Crystal & Symmetry & System & Functional & Calculated bandgap energy [eV] & expt. \\
\hline
GaCu2ScO4 & P-3m1, no. 164 & - & GW (G0W0@PBE) & 2.20 & - \\
Ta3Al3N8 & Pm, no. 6 & - & DFT-PBEsol & 1.97 & - \\
Mg5ZnP2BiAs & Amm2, no. 38 & lattice fixed to that of Cd5ZnP2BiAs & r2SCAN+D3(BJ) & 0.36 & - \\
NbYO4 & I-4m2, no. 119 & - & DFT (r2SCAN) & 2.30 & NbYO4 (monoclinic fergusonite, C2/c): band gap 4.55 eV (powder, UV-vis diffuse reflectance) \\
ordered In0.75Ga0.25Te & P3m1, no. 156 & (0001) biaxial strain, ε = -2% & HSE06@PBE & 1.14 & - \\
BiAuCl4 & C2/m, no. 12 & - & RPBE & 1.18 & - \\
anti-CdI2-type Ti2O & P-3m1 & at 2 GPa & GFN1-xTB (tight binding) & 0.00 & - \\
ordered Ge1.5Si1.5N4 & P-6, no. 174 & - & HSE06@PBE & 4.50 & - \\
ordered Sc0.5Ga0.5N & P3m1, no. 156 & - & DFT (LDA) & 2.25 & - \\
anatase TiO2 & I4_1/amd, no. 141 & - & GW (G0W0@PBE) & 3.58 & band gap 3.3 eV (anatase, approximate value) \\
Mo2HfSe6 & P-3m1, no. 164 & - & r2SCAN+rVV10 & 0.00 & - \\
GaInHgS4 & Aem2, no. 39 & - & PBE0@PBE & 2.45 & GaInHgS4 (hexagonal): band gap 2.3 eV \\
ordered SrZr0.5Ti0.5O3 & P4/mmm, no. 123 & P4/mmm-ordered, unlike-pair fraction 67% & DFT-PBE & 2.43 & - \\
alpha-quartz BeF2 & P3_121, no. 152 & (0001) biaxial strain, ε = -0.75% & DFT (LDA) & 8.21 & - \\
ordered Mg0.5Zn0.5O & P4/mmm, no. 123 & [100] axis strained uniaxially by -4.5% & GW (G0W0@PBE) & 3.47 & Mg0.5Zn0.5O (alloy, P63mc): band gap 4.5 eV (film) \\
ordered AlP0.5As0.5 & P3m1, no. 156 & [0001] axis strained uniaxially by -2% & GW (G0W0@PBE) & 2.36 & - \\